Simulation summary

We ran HSE06@PBE on a two-dimensional (2D) nanosheet of germanium phosphide (space group C2/m) (N = 3 layers) and found that its theoretical smallest direct gap is 1.265 eV. Measurements on bulk GeP (C2/m) find a band gap of 0.9 eV.

When a thin (101)-oriented layer of lithium magnesium nitride (thickness ~12 Å, Cu replacing the outermost Li atoms) is calculated with hybrid DFT (HSE06), the theoretical smallest direct gap is 2.296 eV.

When a two-dimensional (2D) nanosheet of boron nitride (space group P-6m2) (N = 2 layers) is calculated with rev-vdW-DF2, the theoretical smallest direct gap is 4.556 eV. As measured, BN (hexagonal layered, P63/mmc) has a smallest direct gap of 6.36 eV (film, 300 K, photocurrent excitation spectroscopy).

When the (11-20) surface of Al2PSb (space group P3m1) (18.4 Å film) is calculated with DFT (r2SCAN), the theoretical smallest direct gap is 1.139 eV.

When the (010) GeSi2N4 surface (space group P21/m) (film 6.0 angstroms in thickness) is calculated with HSE06@PBE, the theoretical smallest direct gap is 2.962 eV.

When the (110) surface of InAlN2 (space group I-42d) (5.0 Å film) is calculated with PBE0@PBE, the theoretical smallest direct gap is 2.481 eV. In experiments on Al0.5In0.5N (alloy, wurtzite, P63mc), the optical gap is 2.56 eV (film, sputtered on sapphire, degenerate n-type 10^20-10^21 cm-3, Burstein-Moss shifted).

We ran DFT-PBEsol on a thin (001)-oriented layer of silver chloride (thickness ~11 Å, K replacing the outermost Ag atoms) and found that its theoretical smallest direct gap is 3.103 eV.

When the (001) diamond cubic silicon surface (17.8 Å slab, dangling bonds saturated with H) is calculated with DFT-PBE, the theoretical smallest direct gap is 0.919 eV. In experiments on bulk Si (Fd-3m), the smallest direct gap is 3.4 eV (298 K, at Γ).

When the (100) In3P2Sb surface (space group I-4m2) (film 10.8 angstroms in thickness) is calculated with hybrid DFT (HSE06), the theoretical smallest direct gap is 1.278 eV.

When BiSbS3 (space group C2/m) is calculated with DFT-PBEsol, the theoretical smallest direct gap is 0.500 eV.

When the (010) marcasite-type osmium diphosphide surface (film 17.7 angstroms in thickness) is calculated with hybrid DFT (HSE06), the theoretical smallest direct gap is 1.307 eV.

We ran DFT-PBE on the (11-20) Pb4SnS5 surface (space group R-3m) (film 4.2 angstroms in thickness) and found that its theoretical smallest direct gap is 1.581 eV.

We ran HSE06@PBE on the (100) GaAl2PAs2 surface (space group I-4m2) (film 6.0 angstroms in thickness) and found that its theoretical smallest direct gap is 1.311 eV.

We ran AM05 on the (001) surface of rock-salt KCl (space group Fm-3m) (9.4 Å film) (remark: doubtful) and found that its theoretical smallest direct gap is 3.576 eV. Experimentally, bulk KCl (Fm-3m) has a band gap of 8.7 eV.

We ran DFT (r2SCAN) on Sn3S2Se4 (space group Cm) and found that its theoretical smallest direct gap is 0.957 eV.

When the (11-20) MgCdS2 surface (space group P3m1) (film 8.2 angstroms in thickness) is calculated with PBE0@PBE, the theoretical smallest direct gap is 4.216 eV.